Simulation summary

- InN (indium(III) nitride), +1.5% equibiaxial strain in (10-10), other strain components zero: PET-OMat-S (machine-learned potential) energy relative to the unstrained cell 5.968 meV/atom, mean in-plane stress, positive in tension 3.853 GPa
- Zn4TeSe3 in P-43m: DFT-PBEsol mean electron effective mass 0.09 electron masses
- Li3Fe3PdO8 in R-3m, +1.6% biaxial strain in the (0001) plane: DFT (r2SCAN) strain normal to the (0001) plane -1.049 %
- HgBiSeS2, sheet: HSE06@PBE electron affinity 4.05 eV
- AuSbV2O7 in C2, (001)-plane biaxial strain: +3%: LDA+U (remark: doubtful) mean electron effective mass 1.98 electron masses
- GaP (gallium(III) phosphide) in P6_3mc, keeping the InP lattice: DFT-PBE mean distance to the nearest neighbour 2.576 Å, mean distance from the Ga site to its 4 nearest neighbours 2.580 Å
- MnSe (manganese(II) selenide) in P6_3/mmc, (10-10)-plane biaxial strain: +0.5%: rSCAN largest spin moment on one atom 4.093 μB
- VPtS4 in P2/m: RPBE density of states within about 0.2 eV of the Fermi level 0.418 states/eV per atom, spin polarisation near the Fermi level 74.47 %, largest spin moment on one atom 1.135 μB
- SiO2 in C2, -1% biaxial strain in the (001) plane: DFT-PBE lattice constant a 7.587 Å, lattice constant b 11.94 Å, lattice constant c 4.983 Å, density 1.924 g/cm³, mean distance to the nearest neighbour 1.625 Å, shortest distance from O to its first shell of neighbours 1.613 Å [lab value: unstrained SiO2 (amorphous, fused quartz fiber): density = 2.2 g/cm³]
- wurtzite zinc(II) sulfide in P6_3mc, [11-20] axis strained uniaxially by -2.4%: Stillinger-Weber (force field) energy relative to the unstrained cell 2.889 meV/atom, uniaxial stress, positive in tension -2.270 GPa
- Sc5YN6 in P2/m: HSEsol calculated band gap 0.78 eV
- Ir2GeSi in P4/mmm: DFT-PBEsol density of states within about 0.2 eV of the Fermi level 0.486 states/eV per atom, mean Fermi velocity 5.924 10⁵ m/s, Drude plasma energy (mean over directions) 6.377 eV, Drude plasma energy (in the basal plane) 5.951 eV, Drude plasma energy (along c) 7.153 eV, resistivity times mean free path, ρλ (mean over directions) 8.905 10⁻¹⁶ Ω m²
- SrPbTi2O6 in P4/mmm, ordered, space group P4/mmm, 33% unlike pairs: DFT-PBE energy relative to the Fm-3m order 0.496 meV/atom
- MnLi in Pm-3m: DFT-PBE (remark: not the ground state) density of states within about 0.2 eV of the Fermi level 1.000 states/eV per atom, mean Fermi velocity 2.532 10⁵ m/s, spin polarisation near the Fermi level -67.98 %, largest spin moment on one atom 3.566 μB
- ZnTe (zinc telluride), +2% equibiaxial strain in (001), other strain components zero: HSE06@PBE calculated smallest direct gap 1.661 eV [lab value: unstrained ZnTe (zincblende, F-43m): band gap = 2.3 eV]
- 4H-silicon: GW (G0W0@PBE) calculated smallest direct gap 1.864 eV [lab value: Si (phase not stated): smallest direct gap = 3.4 eV (4.2 K, at the Γ point)]
- hexagonal Ge2Sb2Te5 in P-3m1, +1% uniaxial strain along [11-20]: rev-vdW-DF2 (remark: doubtful: the gap is so narrow that the bands may be inverted) mean electron effective mass 0.09 electron masses
- PbSrSn2O6 in P4/mmm: DFT-PBE mean electron effective mass 0.22 electron masses
- ZrSi3O8 in P3, on the lattice of TiSi3O8: DFT-PBE (remark: without LO-TO splitting) highest zone-center phonon frequency 1235 cm⁻¹
- AgNO2 in Imm2: PBEsol+D3 volume 12.5 Å³ per atom [lab value: volume = 14.10 Å³/atom (diffraction)]
- PbI2 (lead diiodide), free-standing 2D crystal, +2% equibiaxial in-plane strain: DFT-PBE (remark: without LO-TO splitting) highest zone-center phonon frequency 109 cm⁻¹
- SiGe5N8 in Pm, +1.5% biaxial strain in the (010) plane, other dimensions held: DFT (r2SCAN) mean in-plane stress, positive in tension 7.315 GPa
- IrSi in Pm-3m: SevenNet-0 (machine-learned potential) (remark: without LO-TO splitting) highest zone-center phonon frequency 36 cm⁻¹
- SnPbSSe, free-standing 2D crystal: DFT-PBE calculated band gap 0.91 eV